Computed values

| compound | symmetry | case | method | volume [Å³/atom] | observed |
|---|---|---|---|---|---|
| NbFe3B2 | P6/mmm | - | DFT-PBE | 10 | - |
| Cs2CuMnS4 | Fddd | - | DFT-PBE | 30 | - |
| Mn5AsTe4 | R-3m | - | DFT (r2SCAN) | 23 | - |
| MnVF6 | R-3 | - | r²SCANh | 13 | - |
| ZrCo3 | P-4m2 | - | DFT-PBE | 13 | - |
| TlFeF3 | Cmmm | - | r²SCAN+U | 15 | - |
| Rh5B2 | C2/m | - | DFT (r2SCAN) | 12 | - |
| Ba3EuBr4F4 | P4mm | - | DFT (r2SCAN) | 24 | - |
| BaAlF5 | P21/m | - | DFT (r2SCAN) | 14 | BaAlF5 (P212121): volume = 13.55 Å³/atom (diffraction) |
| AcRh2Zn2 | I4/mmm | - | DFT-PBE | 20 | - |
| C4N4S | P-1 | - | r²SCAN+D4 | 15 | - |
| V2OF5 | P1 | - | r²SCAN+rVV10 | 12 | - |
| BiCdO2I | C2/m | - | DFT-PBE | 22 | - |
| MgBe(BH4)4 | P-4 | - | DFT (r2SCAN) | 7 | - |
| Ir5Sb3Te5Se2 | Cm | - | r²SCAN+rVV10 | 23 | - |
| TlRe3Se5 | P-1 | - | r²SCAN+rVV10 | 23 | - |
| MnSe | P-3m1 | - | DFT (r2SCAN) | 25 | MnSe (P63mc): volume = 24.70 Å³/atom (diffraction) |
| LiCa2Ga | Amm2 | - | DFT (r2SCAN) | 28 | - |
| NbCoB | Pnma | - | DFT (r2SCAN) | 11 | - |
| LiZnFe2O4 | I-4m2 | - | DFT (r2SCAN) | 9 | - |
| alpha-tin monosulfide | Pnma | - | optB86b-vdW | 24 | volume = 24.19 Å³/atom (diffraction) |
| CoRuP | P4/nmm | - | r²SCAN+rVV10 | 12 | - |
| V3CN | Pnnm | - | DFT (r2SCAN) | 10 | - |
| YUAs2 | Fd-3m | - | DFT (r2SCAN) | 25 | - |
| Cs2TcF7 | P4/nmm | - | DFT (r2SCAN) | 22 | - |
| A15 Nb3Ge | Pm-3n | - | DFT (r2SCAN) | 17 | volume = 17.25 Å³/atom (diffraction) |
| beryllium silicon nitride (BeSiN2) | P-4m2 | - | DFT (r2SCAN) | 8 | BeSiN2 (Pna21): volume = 8.36 Å³/atom (diffraction) |
| SrPbCu4O4 | C2 | no spin | DFT (r2SCAN) | 15 | - |
| CsSbSe3 | P-1 | - | optB86b-vdW | 34 | - |
| NaCaScF6 | P-3 | - | DFT (r2SCAN) | 11 | - |
| chlorine monofluoride (ClF) | P1 | spin-unpolarized | r²SCAN+rVV10 | 22 | - |
| TaO2Cl2 | P2/c | - | r²SCAN+rVV10 | 18 | - |